Simulation summary

| Compound | Symmetry | experiment | Method | Result |
|---|---|---|---|---|
| spinel cadmium selenochromite | Fd3̄m, no. 227 | Debye temperature 360 K (spinel, 90 K) | revTPSS | longitudinal wave velocity vl 4.28 km/s; transverse sound velocity 2.08 km/s; Debye temperature TD 245 K |
| bcc elemental potassium | - | longitudinal speed of sound 2.597 km/s, transverse speed of sound 1.22 km/s (293 K), Debye temperature 91.1 K (bcc) | vdW-DF3-opt2 | longitudinal wave velocity vl 2.46 km/s; transverse sound velocity 1.18 km/s; Debye temperature TD 89.6 K |
| potassium fluoride | Fm3̄m, no. 225 | longitudinal speed of sound 4.641 km/s (298 K), transverse speed of sound 2.571 km/s (rock salt, 295 K, Hill average of single-crystal constants, ultrasonic pulse), Debye temperature 335 K (from measurements near half the Debye temperature) | r²SCAN | longitudinal wave velocity vl 4.80 km/s; transverse sound velocity 2.65 km/s; Debye temperature TD 324 K |
| C₂NiY | Amm2, no. 38 | - | r²SCAN | longitudinal wave velocity vl 7.21 km/s |